Crystal & Symmetry & Case & Functional & Remark & Result & experiment \\
\hline
SrMgZnGa2 & I-4m2 & +1.5% biaxial strain in the (110) plane & PET-MAD-S 1.6 (machine-learned potential) & without LO-TO splitting & maximum zone-center phonon frequency (no LO-TO splitting) 239 cm-1 & - \\
RbCrS$_2$ & #160 & ε$_{biax}$ = -2% in the (10$\bar{1}$0) plane & r2SCAN meta-GGA & - & largest on-site spin moment 2.959 μ_B; E$_{strain}$ 7.039 meV per atom; ⟨σ$_∥$⟩ (tension positive) -2.671 GPa & - \\
Zn4SSe2Te & Cmmm & - & HSE06 hybrid DFT & - & formation energy from the elements -0.5 eV per atom & - \\
Ni$_2$AlSi$_2$ & #164 & - & optB86b-vdW & - & theoretical energy band gap 0.0 eV & - \\
ScZnAlO4 & R3m & -3.6% uniaxial strain along [0001] & DFT (PBEsol) & without LO-TO splitting & maximum zone-center phonon frequency (no LO-TO splitting) 751 cm-1 & - \\
TbSF & #129 & - & SevenNet-0 (machine-learned potential) & - & average volume per atom 17 Å³ per atom & volume 16.55 Å³/atom (diffraction) \\
ZnCd2HgS3Se & Pm & - & PBEsol+D3 & - & theoretical energy band gap 0.3 eV & - \\
Na2TlPO4 & I-42m & - & HSEsol & doubtful & hole effective mass (harmonic mean over directions) 0.798 mₑ & - \\
Ba$_2$MgV$_2$O$_8$ & #166 & - & PET-OMat-S+D3(BJ) (machine-learned potential) & - & average volume per atom 15 Å³ per atom & - \\
SrPtTe & #109 & - & HSE06 hybrid DFT & - & C44 13.56 GPa; VRH Poisson's ratio 0.360; polycrystalline longitudinal sound velocity 3.421 km/s; isotropic aggregate V$_S$ 1.602 km/s; elastic Debye temperature θ$_D$ 179.2 K & - \\
TaNi$_2$As$_2$ & #164 & - & HSE06 hybrid DFT & without LO-TO splitting & maximum zone-center phonon frequency (no LO-TO splitting) 312 cm-1 & - \\
MgNi$_3$S$_4$ & #215 & - & HSE06 hybrid DFT & without LO-TO splitting & maximum zone-center phonon frequency (no LO-TO splitting) 460 cm-1 & - \\
PdAu$_4$Sn & #12 & - & HSE06 hybrid DFT & - & formation energy from the elements -0.2 eV per atom & - \\
MgCo$_3$Al$_2$ & #123 & - & PET-OMat-S (machine-learned potential) & - & frequency of the lowest Γ-point optical mode (negative values denote imaginary frequencies) 149.4 cm-1 & - \\
VGeS4 & I41md & - & MACE-MPA-0 (machine-learned potential) & - & shear modulus (VRH average) 26.25 GPa; Young's modulus E in the Hill approximation 69.55 GPa; highest Γ-point phonon frequency of the simulation cell 358.9 cm-1; VRH Poisson's ratio 0.325; polycrystalline longitudinal sound velocity 5.232 km/s; isotropic aggregate V$_S$ 2.666 km/s & - \\
AlInS$_2$ & #166 & - & r2SCAN meta-GGA & - & average volume per atom 20 Å³ per atom & - \\